Calculated properties

## CuAu-I ordered InGaAs2 (space group P-4m2), +1.5% biaxial strain in the (001) plane
PBEsol results
volume: 25.8 Å³ per atom

## 1T'-TaTe2 (space group C2/m)
PBE+D3(BJ) results
average DOS within approximately ±0.2 eV of the Fermi level: 0.365 states/eV per atom

## ordered In0.5Ga0.5Se0.75Te0.25, sheet, +1.5% in-plane biaxial strain
HSE06@PBE results
remark: doubtful
EA: 3.99 eV

## PbCdSe2 (space group P4mm)
LDA (VWN) results
average DOS within approximately ±0.2 eV of the Fermi level: 0.183 states/eV per atom
average Fermi velocity: 5.416 10⁵ m/s

## ordered Mg0.5Cd0.5 (space group Fd-3m)
r²SCAN results
minimum optical phonon frequency ω_min at the Γ point (imaginary modes negative): 94.46 1/cm

## TbMn4Sb12 (space group Im-3)
PBE results
formation energy: -0.09 eV/atom

## GeSi2O6 (space group C2), biaxially strained by +0.5% in the (100) plane
LDA results
remark: doubtful
hole effective mass mh* harmonically averaged over directions: 3.528 m0

## SnOS (space group P213)
LDA results
volume: 15.3 Å³ per atom

## NbW2Mo2Si10 (space group Fmmm), biaxially strained by +0.8% in the (100) plane
PBEsol results
volume: 13.7 Å³ per atom

## α-quartz GeO2 (space group P3221)
HSE03 results
calculated minimum direct band gap: 5.104 eV
experimental value: band gap = 6.6 eV (hexagonal, quartz type)

## rock-salt KBr (space group Fm-3m)
SevenNet-0 (machine-learned potential) results
bulk modulus: 7 GPa
experimental value: bulk modulus = 14.8 GPa (NaCl structure, 298 K, adiabatic)

## RuSi (space group P63/mmc)
PBE results
volume: 17.2 Å³ per atom

## Y3TiO6 (space group P-62m), +1.5% biaxial strain in the (0001) plane
r²SCAN results
volume: 17.4 Å³ per atom

## α-Zr
PBE results
average DOS within approximately ±0.2 eV of the Fermi level: 1.013 states/eV per atom
average Fermi velocity: 2.909 10⁵ m/s
isotropically averaged Drude plasma energy: 4.129 eV
in-plane Drude plasma frequency: 3.953 eV
Drude ħω_p (c-axis component): 4.460 eV
mean ρ0 × λ over crystal directions: 12.65 10⁻¹⁶ Ω m²

## ordered HgS0.25Se0.25Te0.5 (space group P3m1), ε_[0001] = +0.8%, uniaxial
Stillinger-Weber (force field) results
volume: 30.0 Å³ per atom

## CdZn5S5Te (space group P3m1)
Stillinger-Weber (force field) results
elastic stiffness coefficient c44: 24.06 GPa
νH: 0.353
longitudinal wave velocity of the polycrystalline aggregate: 5.561 km s⁻¹
speed of sound (shear waves, polycrystal): 2.651 km s⁻¹
Debye temperature ΘD from the average sound velocity: 316.7 K

## CsAuCuCl3 (space group Ama2)
PET-MAD-S 1.6 (machine-learned potential) results
volume: 28.8 Å³ per atom

## ordered Zr0.5Ti0.5VCo2Si2 (space group Pm), +2% biaxial strain in (001), no Poisson relaxation
PBE results
calculated Eg: 0.00 eV

## HfNiSb (space group Pnma)
PBE results
length of lattice vector a: 6.662 Å
b-axis lattice constant: 4.144 Å
c-axis lattice parameter: 7.676 Å

## AgAuSe (space group Cmme)
PBE results
mass density: 7.106 g/cm³
mean nearest-neighbour (NN) spacing: 2.446 Å
length of lattice vector a: 7.537 Å
b-axis lattice constant: 8.733 Å
c-axis lattice parameter: 5.450 Å
average distance from the Ag site to its 4 nearest neighbors: 3.131 Å

## hexagonal LiI
PBE results
remark: without LO-TO splitting
highest Γ-point phonon frequency: 307 1/cm
experimental value: LiI (Fm-3m): highest zone-centre phonon = 144 cm⁻¹ (film, far-infrared transmission)

## Sr3HfTiO7 (space group I4mm)
r²SCAN results
remark: doubtful: it includes the strain energy of another functional's geometry
formation energy: -3.51 eV/atom

## ordered CrSe0.5Te0.5 (space group Amm2), biaxially strained by -2.25% in the (100) plane
RPBE results
magnetic moment: 0.00 μB per atom

## rock-salt ZrN (space group Fm-3m)
MS2 results
average DOS within approximately ±0.2 eV of the Fermi level: 0.332 states/eV per atom
average Fermi velocity: 10.22 10⁵ m/s

## Pb2ScNbO6 (space group P4/mmm)
AM05 results
remark: doubtful: it includes the strain energy of another functional's geometry
formation energy: -2.34 eV/atom

## Sc5PtSb3 (space group P63/mcm), biaxially strained by +1.5% in the (0001) plane
MACE-MPA-0 (machine-learned potential) results
strain energy Es: 5.054 meV/atom
average in-plane stress (σxx + σyy)/2 (tensile > 0): 2.437 GPa

## ReSSe (space group P-3m1), biaxially strained by +1% in the (0001) plane
PBE+D3(BJ) results
length of lattice vector a: 3.188 Å
c-axis lattice parameter: 12.35 Å
mass density: 9.085 g/cm³
mean nearest-neighbour (NN) spacing: 2.434 Å
shortest center-to-vertex distance in the Se coordination polyhedron: 2.580 Å
longest Se–neighbour distance in the first coordination sphere: 2.580 Å

## BaAg2TiTe4 (space group Cmm2), at 4 GPa
PET-OMat-S (machine-learned potential) results
volume: 29.4 Å³ per atom

## Pb2SnSeTe2 (space group Imm2), biaxially strained by +1.6% in the (010) plane
PBEsol0 results
calculated minimum direct band gap: 1.193 eV

## wurtzite GaN (space group P63mc), ε_[0001] = -1.5%, uniaxial
PBEsol results
calculated minimum direct band gap: 1.952 eV
experimental value: unstrained GaN (P63mc): band gap = 3.39 eV (300 K)

## ordered AlAs0.4Sb0.6 (space group R3m)
TPSS results
hole effective mass mh* harmonically averaged over directions: 0.232 m0

## L10 NiFe, +3% [001] uniaxial strain, lateral dimensions fixed
revPBE results
magnetic moment: 1.69 μB per atom
experimental value: unstrained Fe0.5Ni0.5 (alloy, Fm-3m): saturation moment per atom = 1.56 μB (single crystal, 300 K, disordered, volume magnetization)